Simulation summary

orthorhombic FeMnKSe3 (C222_1)
functional: r2SCAN meta-GGA
formation enthalpy: -0.90 eV per atom

Mn2Be12C7 (R-3)
functional: r2SCAN meta-GGA
formation enthalpy: -0.07 eV per atom

hexagonal AlRbSiO4 (P6_3)
functional: DFT (PBE)
volume: 15.7 Å³/atom

tetragonal Mn2CaSb2 (I4/mmm)
functional: r²SCAN+rVV10
formation enthalpy: -0.54 eV per atom

tetragonal MnO2 (I-4)
functional: r²SCAN+U
formation enthalpy: -1.42 eV per atom
measured: MnO2 (P42/mnm): formation enthalpy -520 kJ/mol (298 K, Kubaschewski thermochemical tables)

Fr4Sb2S5 (Cm)
functional: r²SCAN+rVV10
ρ_calc: 5.23 g cm⁻³

orthorhombic MnCuK2F6 (Cmmm)
functional: r²SCAN+U
volume: 13.8 Å³/atom

HfP2S6 (Fdd2)
functional: r²SCAN+rVV10
magnetic moment per atom: 0.00 μ_B/atom

tetragonal Pd3MnHf8 (P4/mmm)
functional: r2SCAN meta-GGA
computed band gap: 0.00 eV

monoclinic SnBaTl2S4 (Cc)
functional: r²SCAN+rVV10
ρ_calc: 5.86 g cm⁻³
cohesive energy per atom: 3.84 eV per atom

cubic Os7Ta4Si6 (Im-3m)
functional: DFT (PBE)
computed band gap: 0.00 eV

orthorhombic VCs3Se4 (Pnma)
functional: HSE06 hybrid DFT
computed band gap: 2.40 eV

orthorhombic KRbO (Pnma)
functional: r2SCAN meta-GGA
volume: 21.3 Å³/atom

orthorhombic CoFe3P2 (Pmc2_1)
functional: r2SCAN meta-GGA
volume: 10.9 Å³/atom

monoclinic MgF2·4H2O (C2/m)
functional: GW (G0W0 from r²SCAN)
computed band gap: 10.32 eV

LiBa2Cd2Bi4 (Cmce)
functional: r²SCAN+rVV10
ρ_calc: 8.06 g cm⁻³
ΔE vs. competing phases: 39 meV per atom
cohesive energy per atom: 2.76 eV per atom
DOS at EF: 0.55 per eV per atom

polar OsLiO3
functional: DFT (PBE)
magnetic moment per atom: 0.00 μ_B/atom

Pb2SnO4 (Pbam)
functional: r²SCAN+rVV10
volume: 17.2 Å³/atom

hexagonal Ni3U2Si (P6_3/mmc)
functional: DFT (PBEsol)
formation enthalpy: -0.43 eV per atom

tetragonal InRbS2 (I4/mcm)
functional: r²SCAN+rVV10
magnetic moment per atom: 0.00 μ_B/atom

Bi2PtO2Br4 (C2/m)
functional: r²SCAN+rVV10
volume: 22.9 Å³/atom

tetragonal CuOs2NbTi4 (P4/mmm)
functional: DFT-LDA
volume: 14.4 Å³/atom

tetragonal AuFeBa3O4 (I4/mcm)
functional: r2SCAN meta-GGA
formation enthalpy: -1.96 eV per atom

monoclinic ordered Na0.4Li0.6N3 (C2/m)
functional: r2SCAN meta-GGA
ρ_calc: 1.91 g cm⁻³
ΔE vs. competing phases: 41 meV per atom
cohesive energy per atom: 4.08 eV per atom

triclinic PH2F3 (P1)
functional: r²SCAN+D4
ΔE vs. competing phases: -6 meV per atom

tetragonal Al3Ru2Re3V2 (P4/mmm)
functional: r2SCAN meta-GGA
modulus of rigidity: 132 GPa
Young's modulus: 337 GPa

rhombohedral In2Li3 (R-3m)
functional: DFT (PBE)
ρ_calc: 4.32 g cm⁻³
ΔE vs. competing phases: -9 meV per atom
cohesive energy per atom: 2.20 eV per atom
DOS at EF: 0.22 per eV per atom

monoclinic CoBO3 (C2/c)
functional: r2SCAN meta-GGA
modulus of rigidity: 194 GPa
Young's modulus: 474 GPa

NaTlF4 (Cmmm)
functional: HSE06 hybrid DFT
formation enthalpy: -2.23 eV per atom

orthorhombic CrNiBaS3 (Cmcm)
functional: r2SCAN meta-GGA
volume: 19.9 Å³/atom

monoclinic NiCu4O5 (C2/m)
functional: r2SCAN meta-GGA
ρ_calc: 6.28 g cm⁻³
cohesive energy per atom: 4.19 eV per atom

monoclinic TiCa2O4 (P2_1)
functional: r2SCAN meta-GGA
computed band gap: 4.47 eV